First-principles data

NiGe3Se2Te2 (Cm, No. 8), using the SnGe3Se2Te2 cell parameters | PBEsol | calculated bandgap energy 0.00 eV
ordered NaBeAs0.5P0.5 (C2/m, No. 12) | PBEsol | incompressibility 50 GPa
In4NPAs2 (P3m1, No. 156) | r2SCAN (remark: without LO-TO splitting) | highest Γ-point phonon frequency 499 cm^-1
Ba3PCl3 (Pm-3m, No. 221) | LDA | calculated bandgap energy 0.57 eV
PdNi8 (I4/mmm, No. 139) | r2SCAN | V/N 11.1 Å^3/atom
CaNi2P4 (I4/mmm, No. 139) | r2SCAN | a-axis length 6.630 Å | c lattice constant 5.203 Å | ρ 4.086 g/cm³ | average nearest-neighbor distance ⟨dNN⟩ 2.309 Å
ordered In0.25Al0.75P (I-42m, No. 121) | PBEsol on HSE06 bands + spin-orbit coupling | isotropic average of the electron mobility at T = 300 K 297.4 cm2/V·s | μe in the basal plane at 300 K 261.4 cm2/V·s | mobility of electrons parallel to the c axis at T = 300 K 369.3 cm2/V·s | 300 K hole mobility μp, avg. over crystal directions 121.1 cm2/V·s | basal-plane hole mobility at 300 K 126.2 cm2/V·s | hole mobility along the c axis at 300 K 111.0 cm2/V·s
Ni2AgCuIn2 (P3m1, No. 156) | PBEsol (remark: without LO-TO splitting) | highest Γ-point phonon frequency 211 cm^-1
IrSn2 (Fm-3m, No. 225) | PBEsol | V/N 21.3 Å^3/atom [experimental value: volume = 21.22 Å³/atom (diffraction)]
YPdZn (Cmcm, No. 63) | WC | near-Fermi-level density of states (DOS, window half-width ≈ 0.2 eV) 0.568 states/eV per atom
Y2ZnPt3 (R-3m, No. 166) | MS1 | V/N 18.1 Å^3/atom
Fe8Co2AlSn (I4/mmm, No. 139) | r2SCAN | net spin moment 2.03 Bohr magnetons per atom
Mg2YNbO6 (R3) | WC | electron effective mass 1.99 m_0
Ag2TiInO4 (C2/m, No. 12), using the Ag2CrInO4 cell parameters | PBEsol | near-Fermi-level density of states (DOS, window half-width ≈ 0.4 eV) 0.400 states/eV per atom | highest phonon frequency at q = 0 for the cell used in the calculation 634.4 cm^-1 | largest on-site spin moment 0.413 Bohr magnetons
Mg2La2Ag3AuGa2 (C2, No. 5) | r2SCAN | average Ga-site bond length (8 nearest neighbors) 2.871 Å
FeAl (Imma, No. 74), at 6 GPa | PET-OMat-S (machine-learned potential) | V/N 11.9 Å^3/atom [experimental value: FeAl (Pm-3m) at ambient pressure: volume = 12.32 Å³/atom (diffraction)]
Cd2HgSeTe2 (Imm2, No. 44) | HISS+SOC | calculated direct gap Eg,dir 0.885 eV
TaRhZn2 (P4mm) | PET-OMat-S (machine-learned potential) | incompressibility 127 GPa
Pb2MgSnTe4 (R3m), -2% biaxial strain in the (11-20) plane | HSE06 | a-axis length 4.434 Å | c lattice constant 43.10 Å | ρ 7.122 g/cm³ | average nearest-neighbor distance ⟨dNN⟩ 3.061 Å | shortest Te–neighbor distance in the first coordination shell 2.928 Å | distance from Te to its farthest first-shell neighbor 3.256 Å
ordered In0.8Al0.2P0.8As0.2 (I-4m2, No. 119) | PET-OMAD-S (machine-learned potential) | incompressibility 66 GPa
Ga2AlN3 (P3m1, No. 156), uniaxial strain ε = +1.5% along [0001] | PET-MAD-S 1.6 (machine-learned potential) | mean κ_lat (T = 300 K) 127.0 W/(m K) | 300 K lattice thermal conductivity (LTC) transverse to the c axis 141.8 W/(m K) | c-axis lattice thermal conductivity at 300 K 97.34 W/(m K) | lattice thermal conductivity (κxx + κyy + κzz)/3 at 300 K with one isotope per element 141.4 W/(m K)
Mg3PI3 (Pm, No. 6) | vdW-DF2 | V/N 36.4 Å^3/atom
Sr2SnO4 (Cmce) | SG4 | mean high-frequency relative permittivity 3.966 | isotropically averaged refractive index n(λ → ∞) 1.992
Zr3S3SeTe2 (Cm, No. 8), biaxially strained by +1.5% in the (001) plane | LDA | near-Fermi-level density of states (DOS, window half-width ≈ 0.2 eV) 0.433 states/eV per atom
HfNb5Pd2 (Immm, No. 71), biaxially strained by -1% in the (100) plane | r2SCAN | distance from Pd to its farthest first-shell neighbor 3.069 Å | lattice strain perpendicular to the (100) planes 1.642 %
PdNiTe4 (P2/m, No. 10) | N12-SX | near-Fermi-level density of states (DOS, window half-width ≈ 0.2 eV) 0.363 states/eV per atom
ScZnIn2 (P4/mmm) | PBEsol | lowest Γ-point phonon frequency excluding acoustic modes (imaginary reported as negative) 88.79 cm^-1 | phonon resistivity ρph perpendicular to c at T = 300 K 10.23 uOhm cm | phonon-limited resistivity along the c axis at 300 K 10.32 uOhm cm | electron-phonon coupling constant λ 0.227 | electronic mean free path ℓ at 300 K 15.79 nm
RaAlInTe4 (I222, No. 23), uniaxial strain ε = +2.4% along [100] | HSE06 | V/N 39.1 Å^3/atom
PdNi2Ga (P4/mmm, No. 123), using the PdNi2Al cell parameters | HSE06 (remark: without LO-TO splitting) | highest Γ-point phonon frequency 251 cm^-1
Nb5Hf (C2/m, No. 12), uniaxial strain ε = -1.5% along [100] | PBEsol | near-Fermi-level density of states (DOS, window half-width ≈ 0.2 eV) 1.499 states/eV per atom | E_strain 0.696 meV/atom | uniaxial stress (+ tensile, − compressive) -1.036 GPa
Cs2InAs (Amm2, No. 38) | PET-MAD-S 1.6 (machine-learned potential) | ΔEf -0.45 eV per atom
ordered MgSnSe1.5Te0.5 (Cm, No. 8) | PET-OMAD-S (machine-learned potential) | Hill shear modulus 26.30 GPa | polycrystalline Young's modulus (Hill) 67.13 GPa | Voigt-Reuss-Hill Poisson ratio ν_VRH 0.276 | longitudinal acoustic velocity (polycrystalline average) 3.939 km/s | transverse sound velocity vt of the polycrystalline aggregate 2.191 km/s | Debye characteristic temperature from elastic data 249.6 K